DFT results

With DFT (PBEsol), we obtain for CdCS3 (R-3c) a theoretical density of 3.740 g cm⁻³, a mean nearest-neighbour distance of 1.897 Å, a lattice parameter a of 5.990 Å, a c-axis lattice parameter of 18.91 Å and an average distance from the S site to its first coordination shell of 1.703 Å.

Calculations on orthorhombic N2 Ta1 V1 (Imm2) (on the lattice of VWN2) with DFT (PBE) (remark: doubtful) yield a N(E) within ~0.2 eV of E$_{F}$ of 0.088 states/eV per atom.

Calculations on CaAl2Si2-type BaCd$_{2}$As$_{2}$ with PET-OMAD-S (machine-learned potential) yield a modulus of rigidity (Hill average) of 25.99 GPa, a modulus of elasticity (Hill average) of 65.84 GPa, a C$_{11}$ of 88.88 GPa, a C$_{12}$ of 28.24 GPa, a C$_{13}$ of 28.64 GPa and a C$_{33}$ of 75.32 GPa.

With PET-OMAD-S (machine-learned potential), we obtain for cubic C4 Ta3 Zr1 (Pm-3m) a formation energy of -0.77 eV per atom.

Experiment gives Ag1 Ca1 (Cmcm) a volume of 27.05 Å³/atom (diffraction). Calculations on tetragonal Ag1 Ca1 (P4/mmm) with PET-OMAD-S (machine-learned potential) yield a volume per atom of 24.2 Å³/atom.

With DFT (PBEsol), we obtain for tetragonal ordered LiIn$_{0.5}$Ga$_{0.5}$Te$_{2}$ (I-4) a formation energy of -0.58 eV per atom.

Calculations on tetragonal As1 C1 Nb1 Ti1 (P4/mmm) with DFT (PBEsol) yield a theoretical density of 6.809 g cm⁻³, a mean nearest-neighbour distance of 2.377 Å, a lattice parameter a of 3.361 Å, a c-axis lattice parameter of 4.916 Å and a mean As-site bond distance (CN = 6) of 2.404 Å.

With PET-MAD-S 1.6 (machine-learned potential), we obtain for cubic Ag2 Pd1 Sn1 (Fm-3m) a lowest zone-center optical phonon frequency (negative if imaginary) of 94.38 cm-1.